First-principles data

Formula	Space group	Theory	Result	experiment
CsCl-type RuHf	-	PBEsol	lattice parameter along the a axis 3.209 Å	a = 3.225 Å (diffraction)
zircon-type scandium(III) phosphate	I41/amd, No. 141	revPBE	lattice parameter along the a axis 6.744 Å; cell parameter along the c axis 5.839 Å	a = 6.574, c = 5.791 Å (diffraction)
A15 IrTi3	-	HSEsol	lattice parameter along the a axis 4.952 Å	a = 5.008 Å (A15)
KTA (KTA)	-	revPBE	lattice parameter along the a axis 13.466 Å; b-axis length 6.739 Å; cell parameter along the c axis 11.021 Å	a = 13.138, b = 6.582, c = 10.787 Å (diffraction, on the paper's own axes)